Task: estimate the DFT-r2SCAN result for ordered HfNi4As1.5P0.5 (space group #38).
Answer: volume per atom 12.7 Å3/atom

Q: What does HSE06@PBE give for a 2D sheet of ordered In0.5Ga0.5Se0.5Te0.5 (space group #156) (3 layers)?
A: The calculated lowest direct bandgap is 0.926 eV.

Measurements on GaS (hexagonal, P63/mmc) find a smallest direct gap of 3.05 eV.
Q: What does PBE0@PBE give for GaS (space group P63mc)?
A: The calculated lowest direct bandgap is 3.099 eV.

Task: estimate the DFT-r2SCAN result for Pt on the Ni site in epsilon-FeSi-type NiSi (1 in 16).
Answer: average DOS within approximately ±0.4 eV of the Fermi level 0.338 states/eV per atom

Q: What does PBE+D3(BJ) give for ordered Sn0.5Ge0.5O2 (space group #14)?
A: The calculated lowest direct bandgap is 1.040 eV.

Task: estimate the PBE+D3(BJ) result for the (11-20) facet of LaAgO2 (space group #166) (7.6 Å film).
Answer: electron affinity 1.68 eV

Q: What does DFT-r2SCAN give for the (110) surface of AlSb (space group F-43m) (6.6 Å film)?
A: The mean nearest-neighbor separation is 2.666 angstrom, the distance between the top and bottom atomic planes of the slab is 4.871 angstrom and the minimum atomic pair distance r_min is 2.654 angstrom.

Q: What does PBE+D3(BJ) give for a 2D sheet of Hf2ZrSe6 (space group #162) (1 layer)?
A: The valence band maximum below the vacuum level is 5.49 eV.

In experiments on LiGaS2 (Pna21), the optical gap is 4.02 eV (at 80 K, from a Tauc plot of absorption, on a single crystal).
Q: What does DFT-PBEsol give for the (100) surface of LiGaS2 (space group Pna21) (16.4 Å film)?
A: The calculated E_gap is 2.45 eV.

Q: What does r²SCAN+rVV10 give for the (100) surface of CeCo2Si2 (space group I4/mmm) (7.8 Å film) (remark: doubtful)?
A: The average DOS within approximately ±0.2 eV of the Fermi level is 0.970 states/eV per atom.

Task: estimate the DFT-PBEsol result for the (001) facet of scheelite-type CaZnF4 (11.0 Å film).
Answer: calculated E_gap 5.00 eV

Q: What does SevenNet-l3i5 (machine-learned potential) give for the neutral N vacancy in ordered Zr0.5Ti0.5N (space group #166) (28-atom cell, from the pure elements)?
A: The formation energy is 3.08 eV.

Q: What does DFT-PBEsol give for ordered Cd0.25Mg0.75Se0.25S0.75 (space group #25)?
A: The crystal density is 3.134 g cm⁻³, the mean nearest-neighbor separation is 2.473 angstrom, the cell length a is 4.079 angstrom, the unit-cell parameter b is 8.164 angstrom, the c is 5.734 angstrom and the average distance d_avg from S to the 4 nearest atoms is 2.466 angstrom.

Q: What does PW91 give for Y2BiNbO7 (space group #74)?
A: The formation enthalpy is -2.86 eV/atom.

Task: estimate the DFT (LDA) result for ordered Ta0.5Nb0.5Te4 (space group #89) (remark: doubtful: the cell and its end members may not have kept one structure).
Answer: mixing energy relative to NbTe4 and TaTe4 in the P4/mcc structure -0.161 meV/atom

Q: What does DFT-r2SCAN give for Zr substituting for Ti in TiNbO4 (space group I-4m2) (1 in 5)?
A: The net spin magnetization integrated over the cell is 3.345 Bohr magnetons and the maximum local spin moment is 0.488 Bohr magnetons.